ordered Sc0.75In0.25N (C2/m), P = 6 GPa / DFT-PBE / theoretical bandgap 1.0 eV
wurtzite copper monochloride (P6_3mc) / PBE+D3(BJ) / mean atomic volume 19 A^3/atom [experimental value: volume = 21.25 Å³/atom (diffraction)]
ordered CuIn0.5Al0.5O2 (P-3m1) / DFT-r2SCAN / electron band mass 0.55 m_e
Hf5C2N3 (R-3m), -1.2% biaxial strain in the (0001) plane / MACE-MPA-0 (machine-learned potential) / total energy per atom referenced to zero strain 6.145 meV per atom / ⟨σ∥⟩ (tension positive) -6.979 GPa
YScGa2N4 (Cm), at 9 GPa / DFT-PBE / hole effective mass (harmonic mean over directions) 0.592 m_e
Hg2BeSTe2 (Imm2) / SevenNet-0 (machine-learned potential) (remark: doubtful: it relaxed to a cell whose proportions differ from the given one's by over 8%) / enthalpy of formation -0.2 eV/atom
YRe2SiC (Cmcm) / DFT-PBEsol / mean atomic volume 15 A^3/atom
Ag3In4Sb (Pm) / DFT-r2SCAN / mean atomic volume 24 A^3/atom
AlCl3 (C2/m), -2% biaxial strain in the (001) plane / revPBE+D3(BJ) / total energy per atom referenced to zero strain 5.925 meV per atom / ⟨σ∥⟩ (tension positive) -2.317 GPa
Ba4ZrO6 (R-3c) / RPBE / theoretical minimum direct band gap 3.368 eV
NaAgSe (P4/nmm), -1.5% biaxial strain parallel to (001) / PBE+D3(BJ) / mean atomic volume 21 A^3/atom
Hf5Si3 (P6_3/mcm) / DFT (LDA) / enthalpy of formation -0.8 eV/atom [experimental value: formation enthalpy = -559 kJ/mol (298 K)]
InScAl2O6 (P2_1/c), +0.5% biaxial strain parallel to (001) / PET-MAD-S 1.6 (machine-learned potential) / lowest optical-branch frequency at the BZ center (negative for an imaginary mode) -89.37 cm⁻¹
Co3NiSi8 (C2/m), +0.5% biaxial strain parallel to (001) / GFN1-xTB (tight binding) / total energy per atom referenced to zero strain 0.344 meV per atom / ⟨σ∥⟩ (tension positive) 0.790 GPa
stannic sulfide (SnS2) (I-42d) / DFT-PBE (remark: doubtful: it relaxed to a cell whose proportions differ from the given one's by over 8%) / lowest optical-branch frequency at the BZ center (negative for an imaginary mode) 65.68 cm⁻¹
ordered Ga0.5Al0.5N (P2/m) / DFT-PBEsol / crystallographic density Dx 5.846 g cm⁻³ / avg. NN distance rNN 2.054 Å / unit cell dimension a 5.069 Å / cell parameter along the b axis 2.925 Å / lattice parameter c 7.167 Å / ∠(a, c) of the conventional cell 90.01 degrees
ordered In0.5Al0.5GaO3 (Cm) / mBJ / electron band mass 0.36 m_e
ordered GaP0.25As0.5Sb0.25 (R3m) / DFT (LDA) / enthalpy of formation -0.3 eV/atom
Ge8S3Se2Te3 (C2/m), at 6 GPa / DFT-PBEsol / mean atomic volume 20 A^3/atom
AlB2-type tantalum diboride, P = 4 GPa / DFT-PBE / density of states N(E) averaged over approximately EF ± 0.2 eV 0.347 states/eV per atom / mean Fermi speed 8.603 10⁵ m/s / direction-averaged Drude plasma frequency 9.123 eV / ħω_p,ab 8.994 eV / intraband plasma frequency ωp (E ∥ c) 9.374 eV / ⟨ρλ⟩ (orientational average) 5.783 10⁻¹⁶ Ω m²
Ti3SnS8, nanosheet / HSEsol / electron affinity 6.1 eV
Mg4TiN4 (P-43m) / DFT-PBE / electron band mass 2.80 m_e
LiRhIn2 (Fm-3m) / DFT (LDA) / density of states N(E) averaged over approximately EF ± 0.2 eV 0.361 states/eV per atom / mean Fermi speed 9.151 10⁵ m/s / G_VRH 43.48 GPa / Hill Young's modulus EH 115.6 GPa / C11 137.8 GPa / C12 100.9 GPa
ScAlBN3 (P3m1) / SevenNet-l3i5 (machine-learned potential) / mean atomic volume 10 A^3/atom
ordered Mg0.5Zn0.5O (Cm) / BLYP / theoretical minimum direct band gap 2.089 eV [experimental value: Mg0.5Zn0.5O (alloy, P63mc): band gap = 4.5 eV (film)]
As (Pm-3m) / PBE+D3 / density of states N(E) averaged over approximately EF ± 0.4 eV 0.431 states/eV per atom / G_VRH 41.91 GPa / Hill Young's modulus EH 107.2 GPa / C11 180.4 GPa / C12 31.23 GPa / C44 27.91 GPa [experimental value: As (R-3m): Young's modulus = 39.8 GPa]
wurtzite boron monophosphide / HSE06@PBE / theoretical minimum direct band gap 3.604 eV [experimental value: BP (F-43m): smallest direct gap = 4.25 eV (film, photo- and electroreflectance)]
ordered ZnS0.5Se0.5 (P6_3mc), +1% biaxial strain parallel to (0001) / PET-OMat-S (machine-learned potential) / lowest optical-branch frequency at the BZ center (negative for an imaginary mode) 46.37 cm⁻¹
Co7Pd3 (P3m1), -0.5% uniaxial strain along [1-100] / DFT-PBE / unit cell dimension a 2.614 Å / lattice parameter c 20.86 Å / crystallographic density Dx 9.807 g cm⁻³ / avg. NN distance rNN 2.506 Å / shortest Co–neighbor distance in the first coordination shell 2.423 Å / longest Co bond length in the first coordination shell 2.672 Å
ordered Ga0.75Al0.25N (P3m1) / GW (G₀W₀@PBEsol) / theoretical bandgap 3.8 eV [experimental value: Ga0.75Al0.25N (alloy): optical gap = 4.2 eV (film, nanostructure, 10 K, approximate absorption edge, waveguide layer in GaN quantum dot heterostructure, photoluminescence excitation)]
ordered PbS0.5Se0.5, nanosheet, uniaxial strain of +2% in the sheet plane, transverse to the shortest primitive vector, no Poisson relaxation / DFT-PBEsol (remark: doubtful) / E_vac − E_VBM 4.4 eV
ZrTa3Nb4N8 (P3m1), -0.75% biaxial strain parallel to (0001) / DFT-PBE / mean atomic volume 11 A^3/atom